{"compound": "Cu2CdGeS2Se2", "space_group": "Fmm2", "method": "PBEsol+D3", "calculated VBM–CBM gap [eV]": 0.16}
{"compound": "rhombohedral Lu2PbI2", "space_group": "R-3m", "method": "HSE06+D3(BJ)", "calculated VBM–CBM gap [eV]": 0.31}
{"compound": "monoclinic Ba2CaPb3S6", "space_group": "C2/m", "method": "DFT (PBEsol)", "hole effective mass (harmonic mean over directions) [mₑ]": 0.364, "Voigt–Reuss–Hill shear modulus [GPa]": 27.72, "VRH-averaged elastic modulus E [GPa]": 70.79, "highest zone-center phonon frequency of the computed cell [cm-1]": 242.0, "ΔE_mix vs. R-3m CaPbS2 and R-3m BaPbS2 [meV per atom]": 10.94, "νH": 0.277}
{"compound": "cubic Mn2CoGe", "space_group": "F-43m", "method": "DFT (r2SCAN)", "remark": "doubtful: the run may have ended in a false, metastable or unconverged electronic or spin state", "magnetic moment per atom [μB per atom]": 2.23, "measured": "saturation moment per atom = 0.7475 μB (polycrystal, 5 K, SQUID)"}
{"compound": "monoclinic Ba2LaBiO6", "space_group": "C2/m", "system": "[010] axis strained uniaxially by -1.5%", "method": "HSE12", "calculated VBM–CBM gap [eV]": 4.21, "measured": "unstrained Ba2LaBiO6 (monoclinic double perovskite, C2/m): optical gap = 1.77 eV (powder, diffuse reflectance)"}
{"compound": "LaYO3", "space_group": "Imma", "method": "DFT (PBEsol)", "lowest zone-center optical phonon frequency (negative if imaginary) [cm-1]": -70.93, "mean electronic dielectric constant ε∞": 4.660, "long-wavelength refractive index n∞ averaged over polarisation directions": 2.159}
{"compound": "tetragonal Ir2PdGa", "space_group": "P4/mmm", "method": "DFT (r2SCAN)", "volume [Å^3/atom]": 14.3}
{"compound": "chalcopyrite zinc silicon nitride", "method": "DFT (r2SCAN)", "isotropic average of the lattice thermal conductivity tensor at room temperature [W/m·K]": 53.67, "lattice contribution to the thermal conductivity normal to the c axis at room temperature [W/m·K]": 52.05, "phonon thermal conductivity along the c-axis at room temperature [W/m·K]": 56.90, "average lattice thermal conductivity of the isotopically pure crystal at room temperature [W/m·K]": 56.39}
{"compound": "tetragonal Li4TiS4", "space_group": "I-42m", "method": "PBEsol+SOC", "remark": "without LO-TO splitting", "ω_max(Γ) [cm-1]": 497}
{"compound": "rhombohedral MgB", "space_group": "R-3m", "method": "DFT (r2SCAN)", "volume [Å^3/atom]": 12.6}
{"compound": "cubic Ca6SnS8", "space_group": "Fm-3m", "method": "DFT (LDA)", "remark": "doubtful: it includes the strain energy of another functional's geometry", "E_form [eV per atom]": -1.95}
{"compound": "trigonal In4P2AsSb", "space_group": "P3m1", "system": "pressure: 4 GPa", "method": "DFT (PBEsol)", "remark": "without LO-TO splitting", "ω_max(Γ) [cm-1]": 335}
{"compound": "orthorhombic BaCaAg4Sn4", "space_group": "Cmmm", "method": "DFT (r2SCAN)", "density ρ [g/cm3]": 6.955, "average nearest-neighbor distance ⟨dNN⟩ [Å]": 2.951, "length of lattice vector a [Å]": 6.695, "cell length b [Å]": 11.60, "c-axis length [Å]": 6.666, "average distance between Ba and its 16 nearest neighbours [Å]": 3.690}
{"compound": "monoclinic ordered NbS1.25Se0.75", "space_group": "Cm", "method": "HSE06+D3(BJ)", "calculated VBM–CBM gap [eV]": 0.00}
{"compound": "LaRhP", "space_group": "I41md", "method": "PET-OMat-S (machine-learned potential)", "E_form [eV per atom]": -1.27}
{"compound": "cubic SrCaAuP", "space_group": "F-43m", "method": "N12", "volume [Å^3/atom]": 23.7}
{"compound": "hexagonal MgZnGa", "space_group": "P6_3/mmc", "method": "hybrid DFT (HSE06)", "E_form [eV per atom]": -0.10}
{"compound": "orthorhombic ordered AlP0.25As0.75", "space_group": "Pmm2", "system": "[001] axis strained uniaxially by -1.5%", "method": "hybrid DFT (HSE06)", "calculated minimum direct band gap [eV]": 1.998}
{"compound": "Bi3SbSe2Te4", "space_group": "R3m", "system": "-0.75% uniaxial strain along [1-100]", "method": "GFN1-xTB (tight binding)", "elastic strain energy [meV per atom]": 0.234, "uniaxial stress (tension positive) [GPa]": -0.342}
{"compound": "rhombohedral Cs2K2BeSb2", "space_group": "R-3m", "method": "optB88-vdW", "remark": "doubtful: it includes the strain energy of another functional's geometry", "E_form [eV per atom]": -0.45}
{"compound": "ZnTaN2", "space_group": "P4/mmm", "method": "DFT (PBEsol)", "elastic Debye temperature θD [K]": 521.9}
{"compound": "orthorhombic CdPt3O6", "space_group": "Cmmm", "method": "hybrid DFT (HSE06)", "calculated VBM–CBM gap [eV]": 1.14}
{"compound": "monoclinic BaBiBS4", "space_group": "C2/m", "method": "SCAN", "remark": "doubtful: it includes the strain energy of another functional's geometry", "E_form [eV per atom]": -1.09}
{"compound": "rhombohedral Sc2CF2", "space_group": "R-3m", "method": "CAM-B3LYP+SOC", "calculated VBM–CBM gap [eV]": 4.59}